{"compound": "BaB6O10", "space_group": "P2_1", "method": "DFT-r2SCAN", "net moment [μB per atom]": 0.0}
{"compound": "Ag4Ba3KO8", "space_group": "I4/mmm", "method": "DFT-r2SCAN", "mass that the first step gives off as O2 [%]": 1.6}
{"compound": "Na2KSb", "space_group": "Fm-3m", "method": "AFQMC on the volume (against r2SCAN+rVV10)", "correction by AFQMC to the volume [%]": 0.7}
{"compound": "butter of arsenic", "space_group": "P2_12_12_1", "method": "r2SCAN+D4", "volume [Å³ per atom]": 28}
{"compound": "BaNbO16I5", "space_group": "Cc", "method": "r2SCAN+rVV10", "energy of formation [eV per atom]": -1.1}
{"compound": "TaBaS3", "space_group": "P6_3/mmc", "method": "r2SCAN+rVV10", "volume [Å³ per atom]": 23, "observed": "volume 23.31 Å³/atom (diffraction)"}
{"compound": "lanthanum nickel manganese oxide", "space_group": "Fm-3m", "method": "r2SCAN+U", "density [g/cm³]": 7.05, "energy above competing phases [meV/atom]": 33}
{"compound": "Sb2Te2O11", "space_group": "C2/c", "method": "DFT-HSE06", "calculated least direct gap [eV]": 2.51}
{"compound": "MnN4H8Cl2", "space_group": "C2/m", "method": "r2SCAN+rVV10", "largest atomic moment [μB]": 4.26, "magnetisation [T]": 0.00, "lead of parallel spins over the best other order [meV per magnetic atom]": -1}
{"compound": "Hg3Tl2Ge2Te8", "space_group": "P222", "method": "DFT-HSE06", "calculated band gap [eV]": 1.0}
{"compound": "CrNaCsO4", "space_group": "P6_3", "method": "r2SCAN+rVV10", "net moment [μB per atom]": 0.0}
{"compound": "TiZnNa2O4", "space_group": "P1", "method": "DFT-r2SCAN", "net moment [μB per atom]": 0.0}
{"compound": "MoV5Si2", "space_group": "P-4m2", "method": "DFT-PBE", "energy of formation [eV per atom]": -0.5}
{"compound": "full-Heusler SnCaLi2", "method": "DFT-HSE06", "volume [Å³ per atom]": 21}
{"compound": "AgPd2As", "space_group": "P4/mmm", "method": "DFT-r2SCAN", "volume [Å³ per atom]": 16}
{"compound": "V2F5", "space_group": "C2", "method": "r2SCAN+U+rVV10", "volume [Å³ per atom]": 12}